Calculated properties

Ni4TeS3 (Pm)
functional: r²SCAN+rVV10
lattice parameter a: 6.260 Å
lattice constant b: 3.628 Å
lattice parameter c: 6.383 Å
theoretical density: 5.577 g/cm³
average nearest-neighbor distance ⟨dNN⟩: 2.200 Å
angle β between the conventional lattice vectors a and c: 109.6 deg

TiZr2N (#71)
functional: optB88-vdW
remark: doubtful: it includes the strain energy of another functional's geometry
ΔEf: -1.03 eV atom⁻¹

Ga3In2P2Sb3 (#160)
functional: PBEsol
ΔEf: -0.11 eV atom⁻¹

CdCuAgSc (#216)
functional: SevenNet-l3i5 (machine-learned potential)
remark: without LO-TO splitting
ω_max(Γ): 174 cm⁻¹

CrMo2Ti (#123)
functional: MACE-MPA-0 (machine-learned potential)
minimum optical phonon frequency ω_min at the Γ point (imaginary modes negative): 129.9 cm⁻¹

L12 Ni3Co (Pm-3m), +2.4% biaxial strain in the (001) plane
functional: LDA
minimum optical phonon frequency ω_min at the Γ point (imaginary modes negative): 181.1 cm⁻¹

CuIr (#166)
functional: optB88-vdW
mean atomic volume: 13.5 Å3/atom

BeOsSn (I4mm)
functional: MACE-MPA-0 (machine-learned potential)
ΔEf: 0.02 eV atom⁻¹

Pt2TiO6 (#162), on the lattice of HfPt2O6
functional: HSE06
computed VBM–CBM gap: 2.12 eV

Rb3Ag2I5 (Immm)
functional: r²SCAN+D3(BJ)-ATM
ΔEf: -1.32 eV atom⁻¹

HfSnO3 (#11)
functional: PBEsol
hole effective mass mh* harmonically averaged over directions: 1.000 m0
GH: 56.75 GPa
isotropic Young's modulus in the Voigt–Reuss–Hill (VRH) scheme: 141.7 GPa
VRH Poisson's ratio: 0.248
longitudinal wave velocity of the polycrystalline aggregate: 4.568 km/s

ZnCdSe2 (#122)
functional: HSE06
computed smallest direct gap: 1.829 eV
experimental value: ZnCdSe2 (alloy, F-43m): band gap = 2.1 eV (experimental value quoted from Adachi's 2009 compilation)

CaLaCd2 (Fm-3m)
functional: r²SCAN+rVV10
density of electronic states g(E) within roughly 0.2 eV on either side of the Fermi level: 0.637 states/eV per atom
mean Fermi speed: 5.188 10⁵ m/s

PdPt3Y4 (#123)
functional: PBEsol
remark: without LO-TO splitting
ω_max(Γ): 203 cm⁻¹

Cd2Pb2SSe3 (#6)
functional: rev-vdW-DF2
polycrystalline shear wave velocity: 1.820 km/s
θD from elastic constants: 204.3 K

Al2PdFe (#123)
functional: HSE06
remark: without LO-TO splitting
ω_max(Γ): 453 cm⁻¹

n = 2 Ruddlesden–Popper Ti2Sr3O7, +1.5% shear strain between [100] and [001]
functional: GW (G₀W₀@r²SCAN)
computed VBM–CBM gap: 3.73 eV
experimental value: unstrained Ti2Sr3O7 (layered perovskite, I4/mmm): band gap = 3.2 eV

LaLiTe2 (#166)
functional: PBEsol+D3
hole effective mass mh* harmonically averaged over directions: 0.482 m0

CaVZnF6 (P312), +2.4% biaxial strain in the (0001) plane
functional: HSE06
lattice strain Δd/d0 of the (0001) planes: -3.556 %

RuLaSrBaO6 (#146)
functional: r2SCAN
remark: not the ground state
ΔEf: -2.63 eV atom⁻¹

SiS (#36), +3% biaxial strain in the (010) plane, other dimensions held
functional: HSE06+D3(BJ)
minimum optical phonon frequency ω_min at the Γ point (imaginary modes negative): 47.61 cm⁻¹

IrMo (#123)
functional: optB88-vdW
minimum optical phonon frequency ω_min at the Γ point (imaginary modes negative): 128.6 cm⁻¹

CdBeSeTe (#25)
functional: r2SCAN
minimum optical phonon frequency ω_min at the Γ point (imaginary modes negative): 67.20 cm⁻¹

Cd6HgSe3Te4 (R3m)
functional: TASK
hole effective mass mh* harmonically averaged over directions: 0.268 m0

GaAlBi2 (I-42d)
functional: r2SCAN
remark: metallic, and in good metals electrons carry most of the heat; the lattice part leaves out scattering by electrons, so may be too high
minimum optical phonon frequency ω_min at the Γ point (imaginary modes negative): 40.00 cm⁻¹
direction-averaged lattice contribution to the thermal conductivity at room temperature: 19.75 W/m-K
lattice thermal conductivity perpendicular to the c axis at room temperature: 19.79 W/m-K
Tr(κL)/3 at room temperature with zero isotopic mass variance: 19.82 W/m-K

AgYS2 (#25)
functional: MS0
mean atomic volume: 21.3 Å3/atom

CsRb2BiF6 (R3)
functional: DD-PBE0
computed VBM–CBM gap: 8.74 eV

Ga2Ge2TeS (#10)
functional: LDA
mean atomic volume: 24.2 Å3/atom

Mg2SrS3 (P-3m1)
functional: WC
minimum optical phonon frequency ω_min at the Γ point (imaginary modes negative): 109.4 cm⁻¹

ZrAgPO5 (#15)
functional: r2SCAN
lattice parameter a: 7.148 Å
lattice constant b: 8.741 Å
lattice parameter c: 7.640 Å
theoretical density: 4.837 g/cm³
average nearest-neighbor distance ⟨dNN⟩: 1.743 Å
angle β between the conventional lattice vectors a and c: 116.9 deg

10H-SiC (#156), -0.5% biaxial strain in the (10-10) plane
functional: GFN1-xTB (tight binding)
strain energy: 0.808 meV per atom
mean in-plane stress σ∥ (positive = tensile): -2.303 GPa

MoBr3 (#167)
functional: mBEEF
remark: not the ground state
maximum site-projected spin moment: 2.619 μ_B